First-principles data

rhombohedral Ba3W2O9 (space group R-3c, #167), Cs dopant on a Ba site, 1 in 6 by HSE06 => computed widest gap near the Fermi level 3.126 eV, computed gap between filled and empty levels 2.133 eV, net spin moment of the cell 1 μB, largest spin moment on one atom 0.793 μB
orthorhombic BaTiO3 (space group Amm2, #38), Zr dopant on a Ti site, 25% Zr by PBEsol (remark: doubtful: the cells may differ in a second way, such as a distortion that only some of them made, so their differences needn't come from the stated change) => computed widest gap near the Fermi level 2.570 eV, computed gap between filled and empty levels 2.570 eV; vs expt.: BaTiO3 (P4mm): band gap = 3.3 eV (n-type)
BaHOI (space group Pnma) by optB86b-vdW => computed widest gap near the Fermi level 3.992 eV, computed gap between filled and empty levels 3.992 eV
tetragonal CuInCl4 (space group I-4, #82), neutral In antisite on the Cu site, 30-atom cell by PBEsol => computed widest gap near the Fermi level 1.440 eV, computed gap between filled and empty levels 1.440 eV
high-pressure hexagonal Li2CO3 by HSE06 => computed widest gap near the Fermi level 5.870 eV, computed gap between filled and empty levels 5.870 eV; vs expt.: Li2CO3 (C2/c): optical gap = 7.5 eV (roughly, between 7.1 and 7.6 eV by the onset's assumed shape, at 295 K, by reflection electron energy loss spectroscopy)
AgInTe2 (space group I-42d), Al substituting for In, 25% Al by HSE06 => computed widest gap near the Fermi level 1.214 eV, computed gap between filled and empty levels 1.214 eV; vs expt.: undoped AgInTe2 (I-42d): band gap = 0.96 eV
zircon-type LuVO4, Te dopant on a vanadium site, 1 in 8 by r2SCAN+rVV10 => computed widest gap near the Fermi level 2.360 eV, computed gap between filled and empty levels 0.881 eV; vs expt.: undoped LuVO4 (I41/amd): band gap = 3.79 eV (normal-incidence reflectance maximum)
tetragonal Ca3AsClBr2 (space group P4/mmm, #123) by HSE06 => computed widest gap near the Fermi level 2.565 eV, computed gap between filled and empty levels 2.565 eV
chalcopyrite CdGeP2 (space group I-42d, #122), S dopant on a P site, 1 in 16 by r2SCAN => computed widest gap near the Fermi level 0.910 eV, computed gap between filled and empty levels 0.000 eV; vs expt.: undoped CdGeP2 (I-42d): band gap = 1.8 eV
orthorhombic InGa2N3 (space group Pmn21, #31), Cd dopant on an In site, 1 in 4 by LDA (remark: doubtful) => computed widest gap near the Fermi level 0.547 eV
rhombohedral Po2Bi2Se (space group R-3m, #166), neutral Po antisite on the Se site, 35-atom cell by HSE06+D3(BJ) => computed widest gap near the Fermi level 0.327 eV, computed gap between filled and empty levels 0.327 eV
tetragonal K3H2F (space group I4/mmm, #139), O dopant on a F site, 1 in 9 by B1WC => computed widest gap near the Fermi level 3.494 eV, computed gap between filled and empty levels 1.562 eV, net spin moment of the cell 1 μB, largest spin moment on one atom 0.723 μB
monoclinic TiSi3O8 (space group P2/m, #10), N dopant on an O site (site 4 of 4), 12.5% N by HSE06 => computed widest gap near the Fermi level 2.691 eV, computed gap between filled and empty levels 2.691 eV, net spin moment of the cell 1 μB, largest spin moment on one atom 0.622 μB
MgMoF5 (space group C2/c), neutral Mg vacancy, 28-atom cell by RS-DDH (remark: not the ground state; doubtful) => computed widest gap near the Fermi level 2.188 eV, computed gap between filled and empty levels 1.674 eV
Pb3Sn3S4Se2 (space group P-1) by HSE06 => computed widest gap near the Fermi level 0.220 eV, computed gap between filled and empty levels 0.220 eV
orthorhombic LaAlO3 (space group Imma, #74), Ga dopant on an Al site, 1 in 12 by HSE12s => computed widest gap near the Fermi level 5.455 eV, computed gap between filled and empty levels 5.455 eV; vs expt.: undoped LaAlO3 (perovskite): band gap = 5.6 eV (d-state bandgap)
trigonal Hf2Zr2S7Se (space group P3m1, #156), neutral native Hf interstitial, 48-atom cell by HSE06+D3(BJ) => computed widest gap near the Fermi level 0.546 eV, computed gap between filled and empty levels 0.000 eV
monoclinic ordered Ta1.5Nb0.5O5 (space group Cm, #8) by GW (G0W0@r2SCAN) => computed widest gap near the Fermi level 3.194 eV, computed gap between filled and empty levels 3.194 eV
triclinic V2O5 (space group P-1, #2), Y dopant on a vanadium site (5-fold site), 1 in 8 by TPSSh (remark: doubtful: a hybrid seldom loses a moment, so this one has probably kept a false state from its start) => computed widest gap near the Fermi level 1.180 eV, computed gap between filled and empty levels 1.180 eV, net spin moment of the cell 0.000 μB, largest spin moment on one atom 0.057 μB; vs expt.: undoped V2O5 (orthorhombic, Pmmn): band gap = 2.24 eV (semiconducting state, below transition temperature)
Tl2Cr2PbO8 (space group R-3m) by HSE06 => computed widest gap near the Fermi level 3.430 eV, computed gap between filled and empty levels 3.430 eV
Ga3Al4BN8 (space group Cm), neutral Ga-on-Al antisite (site 2 of 3), 32-atom cell by HSE06 => computed widest gap near the Fermi level 4.176 eV, computed gap between filled and empty levels 4.176 eV
rhombohedral Y2CoNiO6 (space group R-3, #148), Zn dopant on a Ni site, 1 in 4 by r2SCAN (remark: doubtful) => computed widest gap near the Fermi level 0.383 eV
orthorhombic ordered CsCl0.25I0.75 (space group Cmmm, #65), Rb dopant on a Cs site (next to 1 Cl and 5 I), 1 in 16 by M06-HF => computed widest gap near the Fermi level 9.157 eV, computed gap between filled and empty levels 9.157 eV
beta-GaS (space group P63/mmc, #194), Sb dopant on a S site, 1 in 16 by HSE06+D3(BJ) (remark: doubtful) => computed widest gap near the Fermi level 1.988 eV, net spin moment of the cell 0.000 μB, largest spin moment on one atom 0.000 μB; vs expt.: undoped GaS (P63/mmc): band gap = 2.5 eV
monoclinic Ga3Al3P4As2 (space group Cm, #8), Ge dopant on a Ga site (site 3 of 3), 1 in 9 by HSE06 => computed widest gap near the Fermi level 1.300 eV, computed gap between filled and empty levels 0.000 eV
TiAuAl (space group F-43m) by LDA => computed widest gap near the Fermi level 0.716 eV, computed gap between filled and empty levels 0.716 eV
cubic Cs2InCrI6 (space group Fm-3m, #225), neutral Cs monovacancy, 40-atom cell by PBEsol (remark: not the ground state; doubtful: the moment doesn't fit the electron count, so bands are partly filled on this k-mesh) => computed widest gap near the Fermi level 0.352 eV, computed gap between filled and empty levels 0.000 eV
orthorhombic AgCu2PS4 (space group Pmn21, #31), Sn dopant on a Cu site, 1 in 8 by HSE06 (remark: doubtful) => computed widest gap near the Fermi level 0.739 eV
α-CuInSe2, Pd dopant on an In site, 1 in 8 by HSE06 => computed widest gap near the Fermi level 0.360 eV, computed gap between filled and empty levels 0.000 eV; vs expt.: undoped CuInSe2 (chalcopyrite, I-42d): band gap = 1.05 eV
monoclinic Ba2TiOF6 (space group Cc, #9), Br dopant on a F site (site 2 of 6), 1 in 24 by HSE06 => computed widest gap near the Fermi level 4.853 eV, computed gap between filled and empty levels 4.853 eV
monoclinic CaMoSiO5 (space group C2/c, #15), neutral O monovacancy (site 3 of 3), 32-atom cell by HSE03 (remark: doubtful) => computed widest gap near the Fermi level 0.820 eV, net spin moment of the cell 8 μB
rhombohedral KCrSeTe (space group R3m, #160), neutral Te monovacancy, 28-atom cell by LDA => computed widest gap near the Fermi level 0.276 eV, computed gap between filled and empty levels 0.000 eV